Pb (Fm-3m) by HSE06+D3 → θD 114 K [observed: Debye temperature = 88 K (fcc, 298 K)]
Ni2Mo3O8 (P63mc, No. 186), on the r2SCAN+U structure by CAM-B3LYP → calculated Eg 5.92 eV [observed: band gap = 1.7 eV (polar hexagonal A2Mo3O8 (kamiokite type), single crystal, optical transmittance)]
V2AlC MAX phase (P63/mmc) by HSEsol → bulk modulus B 205 GPa [observed: bulk modulus = 152 GPa (polycrystal, ultrasonic speeds of sound)]
TlAsS2 (P21/c, No. 14) by r2SCAN0 → average volume per atom 27.2 Å^3/atom [observed: volume = 25.65 Å³/atom (diffraction)]
BN (F-43m, No. 216), on the r2SCAN structure by r2SCAN with independent particles and HSE06's gap, where absorption reaches 1 per μm (remark: by direct transitions alone, 4.80 eV above the indirect gap) → calculated optical bandgap (Eg^opt) 10.59 eV [observed: band gap = 6.4 eV (cubic)]
Hf2SnC MAX phase by PBE0 → orientation-averaged shear modulus G 89.0 GPa, E_iso 223 GPa, isotropic Poisson ratio ν 0.250, C11 248 GPa, C12 74.4 GPa, C13 109 GPa [observed: Young's modulus = 237 GPa (211 MAX phase)]
Sc5Sn3 (P63/mcm, No. 193) by HSE06+D3 → average volume per atom 22.1 Å^3/atom [observed: volume = 22.85 Å³/atom (diffraction)]
siderite (FeCO3) (R-3c) by DFT-LDA → average volume per atom 8.9 Å^3/atom [observed: volume = 9.75 Å³/atom (diffraction)]
OsSb2 (Pnnm) by PBE+D3 → unit-cell edge length a 5.964 Å, unit-cell parameter b 6.704 Å, c lattice constant 3.206 Å [observed: a = 5.938, b = 6.696, c = 3.204 Å (298 K, diffraction, on the paper's own axes)]
GaMo4S8 (F-43m, No. 216) by B3LYP → enthalpy of formation -0.88 eV atom⁻¹
diamond (C) by r2SCAN+D4 → calculated Eg 4.37 eV [observed: band gap = 5.5 eV (diamond, 300 K)]
Pb5Ge3O11 (P3, No. 143) by revPBE+D3 (remark: D3 may have made this false) → unit-cell edge length a 10.371 Å, c lattice constant 10.806 Å [observed: a = 10.229, c = 10.663 Å (298 K, diffraction)]
NaAsS2 (P21/c, No. 14) by HSE → unit-cell edge length a 5.956 Å, unit-cell parameter b 11.669 Å, c lattice constant 5.593 Å, unit-cell angle β 89.40 degrees
Cr23C6 (Fm-3m, No. 225) by r2SCANh → enthalpy of formation 0.16 eV atom⁻¹ [observed: formation enthalpy = -87.2 kcal/mol (298 K)]
PtS (P42/mmc, No. 131), on the r2SCAN structure by G0W0 and the Wannier-Mott model, for the lowest exciton, which may be dark or indirect (remark: with the binding by the Wannier–Mott model) → calculated optical bandgap (Eg^opt) 1.41 eV [observed: optical gap = 0.8 eV (298 K)]
Cr3Ir (Pm-3n, No. 223) by vdW-DF3-opt2 → unit-cell edge length a 4.628 Å [observed: a = 4.668 Å (A15)]
fluorite-type BaF2 by HSE → electronic part of the relative permittivity (εel) 2.20 [observed: electronic permittivity = 2.12 (295 K, infrared reflectivity)]
Ga2Sn2S5 (Pna21, No. 33) by MS2 → unit-cell edge length a 12.526 Å, unit-cell parameter b 6.277 Å, c lattice constant 10.938 Å [observed: a = 12.41, b = 6.22, c = 10.88 Å (diffraction, on the paper's own axes)]
Fe2MnSi (Fm-3m) by B3LYP → enthalpy of formation 0.07 eV atom⁻¹
ZnAl2O4 spinel, on the r2SCAN structure by CAM-B3LYP → calculated Eg 9.34 eV
chalcopyrite ZnSiP2 (I-42d) by BLYP → electronic part of the relative permittivity (εel) 10.5 [observed: electronic permittivity = 9.6 (in the basal plane)]
Pb2O3 (P21/c, No. 14) by optB88-vdW → average volume per atom 16.0 Å^3/atom [observed: volume = 15.28 Å³/atom (diffraction)]
Li2In2SiS6 (Cc, No. 9) by r2SCAN+rVV10 → cohesive energy per atom 3.93 eV atom⁻¹
SrGa2S4 (Fddd, No. 70) by r2SCAN0 → electronic part of the relative permittivity (εel) 4.50